At the r2SCAN+SOC level, BeZn4Se3Te2 (space group Imm2) (-1% [010] uniaxial strain) shows a calculated smallest direct gap of 1.611 eV.
According to HSE06, In2Ga2S5Se (space group C2) (-3% [100] uniaxial strain) has a calculated smallest direct gap of 1.190 eV, an energy relative to the unstrained cell of 5.318 meV/atom and a uniaxial stress, positive in tension of -2.837 GPa.
According to HISS+SOC, Li2GeSe2Te (space group Imm2) (+1.5% (001) biaxial strain) has a calculated smallest direct gap of 2.111 eV.
At the HSE06+D3(BJ) level, Ge2S3Se (space group P-3m1) shows a calculated smallest direct gap of 1.206 eV and a hole mass (harmonic mean over directions) of 0.483 m_e.
According to GW (G₀W₀@r2SCAN), Ti4Ni4In2BiSb (space group I-4) (-1.5% (001) biaxial strain) has a calculated smallest direct gap of 0.781 eV.
According to AM05, Tl2YbCl4 (space group I4/mmm) (remark: 4f levels left out) has a calculated smallest direct gap of 4.080 eV.
Experimentally, unstrained ZnP2 (P41212) has a smallest direct gap of 2.46 eV (optical spectra). At the HSE06 level, alpha-ZnP2 (space group P43212) (+1.5% shear strain between [001] and [100]) shows a calculated smallest direct gap of 2.327 eV.
At the WC level, RbYS2 (space group P63/mmc) shows a calculated smallest direct gap of 2.912 eV.
At the r2SCAN0 level, CaBi2ZrO6 (space group R3) (pressure: 1.5 GPa) shows a calculated smallest direct gap of 5.414 eV.
According to DD-RSH-CAM+SOC, SnPb3F4Br4 (space group Cm) has a calculated smallest direct gap of 3.464 eV.
According to HSE06, BeHg3Te4 (space group P-4m2) has a calculated smallest direct gap of 0.611 eV.
At the evGW0@r2SCAN level, BaCaO2 (space group P4/mmm) shows a calculated smallest direct gap of 4.325 eV.
At the GW (G₀W₀@r2SCAN) level, NaHS (sodium hydrogen sulfide) (space group I4/m) (+2.4% biaxial (001) strain at constant perpendicular cell length) shows a calculated smallest direct gap of 5.061 eV.
At the HSE06 level, PbZn4Te5 (space group Imm2) shows a calculated smallest direct gap of 2.204 eV.
According to HSEsol+SOC, MgZnTe2 (space group I-42d) has a calculated smallest direct gap of 2.428 eV.
According to evGW0@r2SCAN, Ag4S3O3 (space group P1) (-2% biaxial strain in the (100) plane) (remark: doubtful) has a calculated smallest direct gap of 0.686 eV.
According to r2SCAN0, CsMgZn3As3 (space group Pmm2) (in the CsCdZn3As3 lattice) has a calculated smallest direct gap of 1.906 eV.
According to HSE06, LaAuSO2 (space group P21) (-1.2% (001) biaxial strain) has a calculated smallest direct gap of 2.588 eV, an energy relative to the unstrained cell of 1.769 meV/atom and a mean in-plane stress, positive in tension of -1.177 GPa.
At the HSE06+D3 level, SbSeCl (space group C2/m) (+3% biaxial strain in the (100) plane, other dimensions held) shows a calculated smallest direct gap of 1.995 eV.
According to SCAN+rVV10, Ba2LaSbO6 (space group Fm-3m) has a calculated smallest direct gap of 4.930 eV.
Measurements on CuAlTe2 (I-42d) at ambient pressure find a band gap of 2.06 eV. At the r2SCAN level, chalcopyrite copper aluminum ditelluride (pressure: 0.5 GPa) shows a calculated smallest direct gap of 1.719 eV.
According to HSE06, Sr4GeS5 (space group I4) (at 1 GPa) has a calculated smallest direct gap of 3.475 eV.
At the DD-r2SCANH level, AlBiSbInO6 (space group R3) (pressure: 2 GPa) shows a calculated smallest direct gap of 4.978 eV.
According to DD-PBE0, MgGaAlO4 (space group R3m) (in the MgInAlO4 lattice) has a calculated smallest direct gap of 4.730 eV.
At the M06-2X level, InBi (indium bismuthide) (space group P42/mnm) (in the InSb lattice) (remark: doubtful: the run may have ended in a false, metastable or unconverged electronic or spin state) shows a calculated smallest direct gap of 0.994 eV.
According to HSE06, Ca4TeSeF4 (space group Cmmm) (+3% biaxial strain in the (001) plane, other dimensions held) has a calculated smallest direct gap of 3.079 eV, an energy relative to the unstrained cell of 13.29 meV/atom and a mean in-plane stress, positive in tension of 3.541 GPa.
According to r2SCAN+D3(BJ), Sc2H2IBr3 (space group P3m1) has a calculated smallest direct gap of 2.462 eV.
According to rSCAN, Mg4Te3O (space group P-43m) has a calculated smallest direct gap of 0.850 eV.
At the r2SCAN+D3(BJ) level, KNaLiVSe4 (space group I-4) shows a calculated smallest direct gap of 1.179 eV.
At the HSE06 level, SrCaAl2Si2O8F2 (space group C2) (-0.75% (010) biaxial strain) shows a calculated smallest direct gap of 7.229 eV.
At the r2SCAN level, Zn2P2O7 (zinc pyrophosphate) (space group C2/c) shows a calculated smallest direct gap of 4.559 eV.
According to HSEsol, TiSiC2 (space group P-4m2) (-1.5% strain along the [110] axis, no transverse cell relaxation) has a calculated smallest direct gap of 1.504 eV.